Calculated properties

cubic perovskite lead(II) titanate, started as Pmmm | SevenNet-0 (machine-learned potential) | volume 12.5 Å^3/atom; vs measured: PbTiO3 (P4mm): volume = 12.63 Å³/atom (diffraction)
rhombohedral PbSiS₃ [R3c], -2% uniaxial strain along [0001] | WC | total energy per atom referenced to zero strain 0.449 meV/atom | uniaxial tensile stress (negative in compression) -0.221 GPa